DFT results

Q: What does PBE give for the polar lithium osmate (11-20) surface (film 7.6 angstroms in thickness) (remark: doubtful: it includes the strain energy of another functional's geometry)?
A: The surface energy per unit area is 1.22 J m⁻².

Task: estimate the r2SCAN+rVV10 result for a film, in (11-20) orientation, of magnesium selenide (MgSe) (thickness: approx. 8 Å).
Answer: calculated band gap 3.47 eV

Task: estimate the LDA result for the (111) surface of L12 ScIn3 [Pm-3m] (10.3 Å film) (remark: doubtful: it includes the strain energy of another functional's geometry).
Answer: surface energy per unit area 0.84 J m⁻²

Q: What does LDA give for 3R-tantalum disulphide [R3m] (remark: doubtful: it includes the strain energy of another functional's geometry)?
A: The heat of formation is -1.22 eV/atom.
Experiment gives TaS2 (phase not stated) a formation enthalpy of -1.22 eV/atom (298 K).

Q: What does PET-OMat-S (machine-learned potential) give for gamma-CuI [F-43m]?
A: The mean atomic volume is 27.9 Å³ per atom.
As measured, it has a volume of 29.08 Å³/atom (diffraction).

Task: estimate the PBE+D3 result for the Cd2ZnS2Se (100) surface [I-4m2] (film 4.1 angstroms in thickness) (remark: doubtful: it includes the strain energy of another functional's geometry).
Answer: surface energy per unit area 0.46 J m⁻²

Q: What does PET-MAD-S 1.6 (machine-learned potential) give for Mg10Al3In [Cm]?
A: The B_0 is 46 GPa.

Q: What does LDA give for Zn substituting for In (site 3 of 3) in In3GaP4 [P1] (1 in 12) (remark: doubtful: it includes the strain energy of another functional's geometry)?
A: The substitution energy is 0.44 eV.

Q: What does r2SCAN+rVV10 give for the MoPb2 (0001) surface [P6422] (film 12.6 angstroms in thickness) (remark: doubtful: the cell's symmetry or starting geometry may have kept it from a lower structure)?
A: The electron work function is 4.14 eV.

Task: estimate the PBEsol result for LaYSc2O6 [R3].
Answer: mean atomic volume 14.3 Å³ per atom

Task: estimate the PET-OMAD-S (machine-learned potential) result for Al8P3As2Sb3 [Pm].
Answer: v_t (polycrystal) 3.080 km/s and Debye temperature from elastic wave velocities 353.9 K

Q: What does PBEsol give for the (110) surface of PdIn [Pm-3m] (6.9 Å film)?
A: The electron work function is 4.51 eV.

Task: estimate the LDA result for neutral interstitial Li in ordered Ge0.5Si2.5N4 [I-4] (28-atom cell, chemical potentials of the pure elements) (remark: doubtful: it includes the strain energy of another functional's geometry).
Answer: ΔE_f 3.44 eV

Task: estimate the PBE result for a neutral vacancy on the N sublattice (next to 3 Hf and 3 Ti) in HfZrTiN3 [P3m1] (24-atom cell, chemical potentials of the pure elements) (remark: doubtful: it includes the strain energy of another functional's geometry).
Answer: ΔE_f 3.14 eV

Task: estimate the PBE result for the (0001) surface of TaGeSi [P3212] (6.6 Å film).
Answer: electron work function 4.48 eV

Q: What does PBEsol give for a (10-10) film of CrSb (about 10 Å thick, with As for the outermost Sb)?
A: The density of states within about 0.2 eV of the Fermi energy is 0.476 states/eV per atom, the degree of spin polarisation around E_F is 71.08 % and the largest on-site spin moment is 3.694 μB.

Q: What does PBEsol give for a neutral vacancy on the Zr sublattice (site 2 of 2) in Zr2GeSiO8 [I-4] (24-atom supercell)?
A: The net spin magnetic moment per cell is 4 μB and the largest on-site spin moment is 0.545 μB.

Q: What does PBEsol give for a neutral vacancy on the Zn sublattice in zinc metasilicate (ZnSiO3) [C2/m] (30-atom supercell)?
A: The net spin magnetic moment per cell is 2 μB and the largest on-site spin moment is 0.242 μB.

Task: estimate the r2SCAN result for a Cd-for-Al substitution (site 3 of 4) in kyanite (Al2SiO5) [P-1] (1 in every 8 substituted).
Answer: unit cell dimension a 5.691 Å, unit-cell edge length b 7.248 Å, lattice parameter c 7.986 Å, mean dopant–neighbour distance over the 6 closest atoms 2.157 Å and relative change in volume per atom 5.442 %

Task: estimate the LDA result for a sheet of Sn4SSe2Te [Pm] (1 layer) (remark: doubtful).
Answer: ionization potential (IP) 4.39 eV

Task: estimate the AM05 result for the HfNb3Ti2C6 (100) surface [C2/m] (film 6.6 angstroms in thickness).
Answer: electron work function 3.69 eV

Q: What does PBEsol give for a neutral vacancy on the C sublattice in Al2CTe [R3m] (28-atom cell, chemical potentials of the pure elements)?
A: The ΔE_f is 0.73 eV.

Q: What does optB88-vdW give for the SrZrBi2 (11-20) surface [R-3m] (film 8.6 angstroms in thickness)?
A: The ionization potential (IP) is 3.89 eV.

Q: What does PBE give for the Li3Al2GaO6 (010) surface [C2/m] (film 12.8 angstroms in thickness)?
A: The calculated band gap is 3.52 eV.